Computed values

## CdSnGeZnO4 (space group Pm)
r²SCAN+D3(BJ) results
remark: without LO-TO splitting
highest zone-center phonon: 620 cm⁻¹

## Ag5MgSr (space group I-4m2)
TM results
density of states within about 0.2 eV of the Fermi level: 0.410 states/eV per atom

## PtIrGe (space group P-62m)
HSE06 results
volume: 15 Å³ per atom

## RhNaO2 (space group R3m)
PBEsol+DMFT results
theoretical band gap: 2.2 eV
lab value: RhNaO2 (R-3m): band gap = 1.8 eV (298 K, UV-vis diffuse reflectance)

## Ba4AsSe2Br (space group P2/m)
PET-MAD-S 1.6+D3(BJ) (machine-learned potential) results
remark: without LO-TO splitting
highest zone-center phonon: 142 cm⁻¹

## InMgCl3 (space group Pm-3m)
PBEsol results
mean electronic relative permittivity: 4.164
long-wavelength refractive index (mean over directions): 2.041
birefringence (extraordinary less ordinary index): 0.000

## CdCa2P2 (space group P3m1)
SCAN results
volume: 24 Å³ per atom
lab value: CdCa2P2 (Cmc21): volume = 23.95 Å³/atom (296 K, diffraction)

## PbGeS2 (space group Amm2)
AFQMC results
cohesive energy: 3.690 eV/atom